First-principles data

trigonal Al₃As₅Ga₃Sb [P3m1, No. 156], under biaxial strain of +1% in the (0001) plane | PBEsol (remark: without LO-TO splitting) | top zone-centre optical mode 366 cm^-1
K4Zr3V2O12 [P-3m1] | r2SCAN | highest spin magnetic moment among all atomic sites 1.130 μB
Pb3Zr2O7 [I4/mmm], at 3 GPa | PBEsol | direction-averaged hole mass mh (harmonic mean) 0.512 m0
Mg2Zn3SeTe4 [R3m] | HSE03 | theoretical minimum direct energy gap 1.312 eV
hexagonal CuIn₂Ni₃ [P-6m2, No. 187], under biaxial strain of +1% in the (0001) plane | SCAN | DOS near EF (about ±0.2 eV) 0.451 states/eV per atom
rhombohedral ordered In₀.₅Ga₀.₅P [R3m, No. 160], under biaxial strain of -2% in the (0001) plane | PBE | unit cell dimension a 3.971 Å | cell length c 40.26 Å | calculated density 4.465 g/cm3 | ⟨dNN⟩ 2.431 Å | minimum distance from In to its nearest neighbors 2.501 Å | longest In bond length in the first coordination shell 2.571 Å
cubic ordered InSb₀.₇₅P₀.₂₅ [P-43m, No. 215], under uniaxial strain of +1.5% in the [110] direction | MACE-MPA-0+D3(BJ) (machine-learned potential) | lowest zone-centre optic mode frequency (negative when imaginary) 39.28 cm^-1
Ca3NF3 [Pm-3m] | PBE | formation enthalpy -2.80 eV atom⁻¹
monoclinic AgAu₇O₄ [P2/m, No. 10] | PBEsol | formation enthalpy 0.07 eV atom⁻¹
aluminium chloride (AlCl₃), two-dimensional structure, strained +3% along both in-plane axes | PET-OMat-S (machine-learned potential) | lowest zone-centre optic mode frequency (negative when imaginary) 97.77 cm^-1
ordered W₀.₅Mo₀.₅S₂, two-dimensional structure | optB88-vdW | CBM depth below vacuum 4.38 eV
trigonal ReSe₄Sn [P-3m1, No. 164], at p = 0.5 GPa | rev-vdW-DF2 | unit cell dimension a 3.692 Å | cell length c 11.65 Å | calculated density 7.497 g/cm3 | ⟨dNN⟩ 2.630 Å | minimum distance from Sn to its nearest neighbors 2.699 Å | longest Sn bond length in the first coordination shell 2.699 Å
trigonal Hf₂N₆Nb₃Zr [P3m1, No. 156] | LDA | mean atomic volume 10.8 A^3/atom
tetragonal ordered Ca₀.₅Sr₀.₅ZrO₃ [P4/mmm, No. 123] | PBEsol | mean atomic volume 13.9 A^3/atom
cubic K₂Se₄ZnZr [F-43m, No. 216] | LDA | mean atomic volume 41.8 A^3/atom
HfNbV2O8 [C2/m], +1.2% biaxial strain in the (100) plane | PBE | magnetic moment 0.25 μB per atom
trigonal cobalt bromide (CoBr₂) [P-3m1, No. 164] | LDA | highest spin magnetic moment among all atomic sites 2.317 μB | polycrystalline shear modulus in the Voigt-Reuss-Hill approximation 15.61 GPa | isotropic Young's modulus in the Voigt–Reuss–Hill (VRH) scheme 40.50 GPa | elastic tensor component C11 77.69 GPa | elastic tensor component C12 34.50 GPa | elastic tensor component C13 16.22 GPa [measured: ordered moment = 2.86 μB (for Co, 4.2 K)]
tetragonal titanium orthosilicate (TiSiO₄) [I-4, No. 82] | PBE | mean atomic volume 21.0 A^3/atom
lead(II) sulfide (PbS), two-dimensional structure | HSE06 | IP 4.71 eV
monoclinic CrN₆Nb₃Ti₂ [Cm, No. 8] | PBEsol | magnetic moment 0.15 μB per atom
tetragonal potassium tetrachloropalladate (K₂PdCl₄) [P4/mmm, No. 123] | PBEsol | lowest zone-centre optic mode frequency (negative when imaginary) 77.74 cm^-1 | ⟨ε∞⟩ 2.820 | directionally averaged long-wavelength refractive index 1.679 [measured: refractive index = 1.523 (at 589 nm, along c)]
trigonal N₂PbSi [P3m1, No. 156], under biaxial strain of +0.5% in the (0001) plane | HSE06@PBE | theoretical band gap Eg 1.43 eV
ScNbS4 [I-4] | r2SCAN+D3(BJ) | electron effective mass 1.47 m0
cubic O₆ScSn₂Ta [Fm-3m, No. 225], at p = 5 GPa | r2SCAN | direction-averaged hole mass mh (harmonic mean) 0.397 m0
Cd2Zn2Se2TeS [P3m1] | PET-MAD-S 1.6 (machine-learned potential) | lowest zone-centre optic mode frequency (negative when imaginary) 28.74 cm^-1
molybdenum ditelluride (MoTe₂), two-dimensional structure, -1.6% in-plane uniaxial strain perpendicular to the shortest lattice vector | Stillinger-Weber (force field) | lowest zone-centre optic mode frequency (negative when imaginary) 116.6 cm^-1
ellisite (AsS₃Tl₃) | r2SCAN | mean atomic volume 27.6 A^3/atom [measured: volume = 26.41 Å³/atom (diffraction)]
ε-indium monoselenide | PBE+D3(BJ) (remark: without LO-TO splitting) | top zone-centre optical mode 223 cm^-1 [measured: highest zone-centre phonon = 226 cm⁻¹ (Raman scattering)]
akimotoite (MgSiO3) [R-3] | PBEsol | mean atomic volume 8.8 A^3/atom [measured: volume = 8.75 Å³/atom (diffraction)]
tetragonal AgLaSb₂ [P4/nmm, No. 129] | LDA | mean atomic volume 25.0 A^3/atom
Ir3Ge7-type molybdenum antimonide, under uniaxial strain of +1% in the [111] direction | PET-OMAD-S (machine-learned potential) | mean atomic volume 21.6 A^3/atom
InGa3O6 [Cm] | PBE | electron effective mass 0.20 m0